First-principles data

AlTeBr (Pnnm, no. 58) by r²SCAN+rVV10 → bulk modulus B 19 GPa
Mg2RhPdIn2 (P-4m2) by DFT (r2SCAN) → cell volume per atom 21 Å3/atom
FeBaN2 (C2/c, no. 15), temperature: 300 by Boltzmann equation in PET-OMat, on a structure that the potential relaxed and DFT didn't → relative coherence contribution to the lattice thermal conductivity at room temperature (BTE, machine-learned potential) 5.62 %, τ_4ph⁻¹/τ_tot⁻¹ for heat-carrying phonons at room temperature (machine-learned potential, Boltzmann equation) 10.8 %, thermal-conductivity-weighted median phonon mean free path at room temperature from the BTE with a machine-learning interatomic potential 7.6 nm, a-axis lattice thermal conductivity at room temperature (BTE, machine-learned potential) 2.37 W m⁻¹ K⁻¹, lattice contribution to the thermal conductivity along b at room temperature (Boltzmann transport, ML interatomic potential) 1.13 W m⁻¹ K⁻¹, phonon thermal conductivity along the c axis at room temperature from the BTE with an ML potential 8.14 W m⁻¹ K⁻¹
AuSi2P3 (Cmc21, no. 36), start: r²SCAN by G0W0@r²SCAN → smallest vertical quasi-particle gap at the G₀W₀ level with an r²SCAN reference 1.73 eV, energy of the minimum direct gap above Eg in r²SCAN-based G₀W₀ 0.29 eV
NiNbSbO6 (P42nm) by r²SCAN+U with the gap of HSE06, with independent particles → film extinction coefficient at 193 nm 1.30, n (film, λ = 193 nm) 2.11
ZrBiYPbO6 (R3, no. 146) by r²SCAN+rVV10 → net magnetization 0.0 μ_B/atom
HgBe4I10 (I-4) by DFT (r2SCAN) → bulk modulus B 4 GPa
Y2InZrN2 (P63/mmc), spin-orbit: if heavy by r²SCAN with the coupling to phonons → Sommerfeld coefficient γ (r2SCAN, SOC-corrected where applicable) 4.59 mJ/(mol K²)
3C-SiC (F-43m) by time-dependent LDA → TDDFT principal electron energy-loss peak position 22.4 eV
LuReN2 (I-42d) by DFT (r2SCAN) → calculated energy band gap 0.0 eV
HgAg2SiS4 (I-4, no. 82) by r²SCAN+rVV10 → net magnetization 0.0 μ_B/atom
RuReNb2 (Fm-3m, no. 225) by DFT (r2SCAN) → cell volume per atom 16 Å3/atom
AlSiS (R-3m, no. 166) by r²SCAN+D4 → formation energy per atom -0.7 eV per atom
NbZnSi (Cmcm) by DFT (r2SCAN) → cell volume per atom 15 Å3/atom
Ga3AsSe2 (P3m1, no. 156) by r²SCAN+rVV10 → shear modulus 24 GPa, Young's modulus 59 GPa
ZnIn3SnN5 (P21), gap: G0W0, wavelength: 193, period: 100, width: 30, height: 150 by Meep, on r²SCAN+rVV10 with the gap of G0W0@r²SCAN → WGP ER (λ = 193 nm) 42.2 dB, optical transmission through the wire-grid polarizer (WGP) at 193 nm 29 %
GaHgLiTe3 (C2221, no. 20) by r²SCAN+rVV10 → formation energy per atom -0.5 eV per atom
Cu2SrSe6 (Pnnm, no. 58) by r²SCAN+rVV10 → net magnetization 0.0 μ_B/atom
Ta4GeC3 (P63/mmc, no. 194) by r²SCAN+rVV10 → density ρ 13.79 g/cm³, formation energy with respect to competing phases 22 meV/atom, atomisation energy per atom 8.20 eV per atom, D(EF) 0.41 per eV per atom
stannite GaZn2CuSe4 by perturbation theory (r²SCAN) → high-frequency dielectric constant used as input to AMSET 7.7
Ge4Si5O18 (C2) by G0W0 with spin-orbit coupling → calculated energy band gap 8.3 eV
alpha-Si3N4 by DFT (r2SCAN) → bulk modulus B 240 GPa; vs measured: bulk modulus = 228.5 GPa (powder, 295 K, X-ray diffraction under static compression to 48 GPa)
VTaP4 (Pmc21, no. 26) by DFT (r2SCAN) → cell volume per atom 15 Å3/atom
Be12Cu2Pt3Hf (Imm2, no. 44) by DFT (PBEsol) → formation energy per atom -0.5 eV per atom
spinel Ga2MgO4 (Fd-3m, no. 227), temperature: 300 by Boltzmann equation in r²SCAN → r²SCAN-calculated mean κph at room temperature 22.5 W m⁻¹ K⁻¹, r2SCAN BTE phonon thermal conductivity κph in the direction of poorest heat conduction at room temperature 22.45 W m⁻¹ K⁻¹, ratio of κL in the most conductive direction to that in the least conductive at room temperature (Boltzmann transport, r²SCAN) 1.00, mean phonon Γ/ω at room temperature (r2SCAN BTE) 1.43 %, off-diagonal share of the lattice thermal conductivity at room temperature from r2SCAN Boltzmann transport 3.59 %; vs measured: thermal conductivity = 16.26 W/(m K) (spinel, single crystal, 298 K)
Sc3Cu2AgSe6 (C2/m, no. 12) by derived from AMSET without the carriers' screening of phonons (r²SCAN's bands fitted to HSE06's, with spin-orbit coupling), and from the phonons' Boltzmann equation (r²SCAN) → peak n-type ZT at 900 K with the lattice thermal conductivity scaled from 300 K 1.69
Y2O3 (R-3c, no. 167), temperature: 300 by Boltzmann equation in r²SCAN → direction-averaged lattice contribution to the thermal conductivity at room temperature from Boltzmann transport theory at the r2SCAN level 13.36 W m⁻¹ K⁻¹, lattice thermal conductivity along the least conductive direction at room temperature (r2SCAN) 12.6 W m⁻¹ K⁻¹, ratio of κL in the most conductive direction to that in the least conductive at room temperature (Boltzmann transport, r²SCAN) 1.09, mean phonon Γ/ω at room temperature (r2SCAN BTE) 1.60 %, off-diagonal share of the lattice thermal conductivity at room temperature from r2SCAN Boltzmann transport 2.00 %; vs measured: Y2O3 (Ia-3): thermal conductivity = 12.8 W/(m K) (295 K)
MgSiN2 (Pna21, no. 33) by r²SCAN, of the electrons alone, at long wavelengths → double refraction 0.032, refractive index (RI) 2.014
Tm3S4 (I4/mmm, no. 139) by r²SCAN+rVV10 (remark: 4f moments left out) → net magnetization 0.0 μ_B/atom
Si7As5 (P2/m, no. 10) by DFT (r2SCAN) → density ρ 3.31 g/cm³, atomisation energy per atom 4.00 eV per atom
W2OsTe4 (P1, no. 1) by perturbation theory (r²SCAN) → high-frequency dielectric constant used as input to AMSET 17.4
Ti4C3 (C2/m, no. 12) by DFT (r2SCAN) → shear modulus 152 GPa, Young's modulus 363 GPa